Simulation summary

Crystal, Space group, System, Functional, Remark, Result, expt.
Cd2PbHgSTe3, Pm, -, DFT (PBEsol), -, theoretical band gap 0.15 eV, -
CuIO6Sr, "P312, No. 149", +0.75% uniaxial strain along [1-100], optB88-vdW+U, -, net moment 0.22 μB/atom, -
BiBr5IInRb2, "P1, No. 1", -, DFT (r2SCAN), -, static permittivity 18.4, -
Al5IrTi2, "C222, No. 21", -, TM, -, theoretical band gap 0.00 eV, -
TiMoAu, P4/nmm, -, hybrid DFT (HSE06), -, density of states within about 0.2 eV of the Fermi level 0.369 states/eV per atom, -
AlCd4Zn2, "I4/mmm, No. 139", -, vdW-DF-cx, doubtful: it relaxed to a cell whose proportions differ from the given one's by over 8%, density of states within about 0.2 eV of the Fermi level 0.312 states/eV per atom, -
FeAl, Imma, -, WC, -, net moment 0.91 μB/atom, -
GeSbTe3, "P21/m, No. 11", at 2 GPa, hybrid DFT (HSE06), doubtful, density of states within about 0.2 eV of the Fermi level 0.467 states/eV per atom, -
AlBN2, "P-4m2, No. 115", +1% biaxial strain in the (001) plane, DFT (PBEsol), -, "energy relative to the unstrained cell 2.393 meV/atom; mean in-plane stress, positive in tension 4.935 GPa", -
BaCsHgSb, "F-43m, No. 216", -, PET-MAD-S 1.6+D3(BJ) (machine-learned potential), -, energy of formation -0.74 eV/atom, -
BeCdMg4Te6, "Cm, No. 8", -, DFT (r2SCAN), -, volume 31.9 Å³/atom, -
ordered Mg0.5Cd0.5Se, "I-42d, No. 122", -, DFT (PBEsol), without LO-TO splitting, top optical phonon 288 cm-1, -
Co2Si3Ta, "P-4m2, No. 115", -, hybrid DFT (HSE06), -, energy of formation -0.31 eV/atom, -
ordered SnSe0.75Te0.25, "R-3m, No. 166", +1.5% biaxial strain in the (0001) plane, PET-OMat-S (machine-learned potential), -, "energy relative to the unstrained cell 2.222 meV/atom; mean in-plane stress, positive in tension 0.792 GPa", -
ordered Ba0.5Ca0.5Si2, "C2221, No. 20", -, HISS, -, bulk modulus 66 GPa, -
hexagonal close-packed ruthenium, -, -, MS-PBEl, -, density of states within about 0.2 eV of the Fermi level 0.759 states/eV per atom; mean Fermi velocity 6.742 10⁵ m/s, -
tetradymite (Bi2STe2), "R-3m, No. 166", "-3% uniaxial strain along [11-20], other dimensions held", r2SCAN+rVV10, -, mean distance to the nearest neighbour 2.990 Å; shortest distance from Te to its first shell of neighbours 3.011 Å; longest distance from Te to its first shell of neighbours 3.025 Å, -
Al2TaW3, "P4/mmm, No. 123", -, DFT (r2SCAN), -, energy of formation 0.08 eV/atom, -
CrNb3Ru4, "Im-3m, No. 229", -, PET-OMat-S (machine-learned potential), -, volume 15.5 Å³/atom, -
F6RuV, "R-3, No. 148", -, hybrid DFT (HSE06), -, volume 12.9 Å³/atom, -
Ir3Mn, "P2/m, No. 10", -, r2SCAN+rVV10, -, volume 13.9 Å³/atom, -
Sc3N2, P-3m1, "+1.5% biaxial strain in the (0001) plane, other dimensions held", DFT (PBEsol), -, lowest optical phonon at the zone centre (negative if imaginary) 149.0 cm⁻¹, -
nickel diselenide, "P-3m1, No. 164", +1.2% biaxial strain in the (0001) plane, r2SCAN+rVV10, -, volume 18.3 Å³/atom, unstrained NiSe2 (Pa-3): volume = 17.65 Å³/atom (diffraction)
SSeZr, "P21/m, No. 11", -1.5% biaxial strain in the (100) plane, r2SCAN+D3(BJ), -, volume 23.7 Å³/atom, -
HgI6RhTl, "P312, No. 149", -, DFT (PBEsol), -, volume 37.6 Å³/atom, -
Ga2La3, "I4/mmm, No. 139", -, DFT (r2SCAN), -, energy of formation -0.47 eV/atom, -
CrFeCoSi, F-43m, -, HISS, -, theoretical band gap 0.00 eV, -
Cu3Pt, "C2/m, No. 12", -, r2SCAN+SOC, -, volume 12.6 Å³/atom, -
NbRh, "P4/mmm, No. 123", -, BEEF-vdW, -, density of states within about 0.2 eV of the Fermi level 0.866 states/eV per atom; mean Fermi velocity 5.853 10⁵ m/s, -
zinc hexafluorotitanate, "Fm-3m, No. 225", "+3% biaxial strain in the (001) plane, other dimensions held", DFT (r2SCAN), -, lowest optical phonon at the zone centre (negative if imaginary) 59.90 cm⁻¹; mean electronic relative permittivity 2.331; long-wavelength refractive index (mean over directions) 1.527; birefringence (extraordinary less ordinary index) -0.004, -
Ag2Li2SrP2, R-3m, -, MACE-MPA-0 (machine-learned potential), -, lowest optical phonon at the zone centre (negative if imaginary) 66.24 cm⁻¹, -
Co4ErMn, "F-43m, No. 216", -, DFT (r2SCAN), -, volume 13.7 Å³/atom, -